Simulation summary

| formula | space group | case | theory | remark | result | measured |
|---|---|---|---|---|---|---|
| SrPd<sub>4</sub>Bi<sub>2</sub> | I4/mcm, no. 140 | neutral Pd on the Bi site, 28-atom cell, chemical potentials of the pure elements | r2SCAN+D3(BJ)-ATM+SOC | doubtful: it includes the strain energy of another functional's geometry | E<sub>form</sub> 0.88 eV | - |
| B8 aluminium arsenide | - | - | DFT (PBEsol) | - | density of electronic states g(E) within roughly 0.4 eV on either side of the Fermi level 0.238 states/eV per atom | - |
| Zr<sub>2</sub>TiIn | P4/mmm, no. 123 | Nb substituting for Zr, substitution level 1/16 | HSE06 hybrid DFT | - | substitution energy E<sub>sub</sub> 0.38 eV | - |
| Cr<sub>2</sub>Ag<sub>2</sub>SbS<sub>6</sub> | C2/m, no. 12 | (010)-oriented surface, t<sub>film</sub> = 5.4 Å | r2SCAN meta-GGA | - | largest local spin magnetic moment μ<sub>spin</sub> 2.711 μB | - |
| CdHgSSe | P3m1, no. 156 | Al substituting for Hg (next to 1 S and 3 Se), Al doping level: 25% | r2SCAN meta-GGA | - | calculated E<sub>LUMO</sub> − E<sub>HOMO</sub> 0.000 eV | - |
| NbIr | Pmma, no. 51 | Cu substituting for Nb (site 2 of 2), substitution level 1/12 | r2SCAN meta-GGA | - | substitution energy E<sub>sub</sub> 1.17 eV | - |
| SrRu<sub>2</sub>O<sub>6</sub> | P-31m, no. 162 | - | r2SCAN meta-GGA | - | cell parameter a 5.267 Å; unit-cell edge length c 5.109 Å | a = 5.201, c = 5.23 Å (293 K, X-ray powder diffraction) |
| TiTa<sub>2</sub>NbC<sub>4</sub> | P4/mmm, no. 123 | neutral missing C atom (next to 1 Nb, 4 Ta and 1 Ti), 32-atom cell, chemical potentials of the pure elements | optB88-vdW | doubtful: it includes the strain energy of another functional's geometry | E<sub>form</sub> 1.19 eV | - |
| Th<sub>2</sub>Pd<sub>2</sub>In | P4/mbm, no. 127 | neutral missing In atom, 30-atom cell, chemical potentials of the pure elements | r2SCAN meta-GGA | - | E<sub>form</sub> 2.49 eV | - |
| Nb2V2B3 | C2/m | - | DFT (PBEsol) | - | Debye temperature from elastic wave velocities 631.9 K | - |
| 4H-PbI2 | P63mc | sheet, 1 layer | HSE06@PBE | - | calculated VBM–CBM gap 3.22 eV | PbI2 (P63mc): optical gap = 2.58 eV (nanostructure, 3 layers, 3 nm, 4 K, exciton photoluminescence peak wavelength) |
| Pt3Ni4Ge4 | P3m1 | neutral Ni vacancy (next to 6 Ge, 3 Ni and 4 Pt), 33-atom cell, from the pure elements | DFT (PBEsol) | - | E<sub>form</sub> 0.28 eV | - |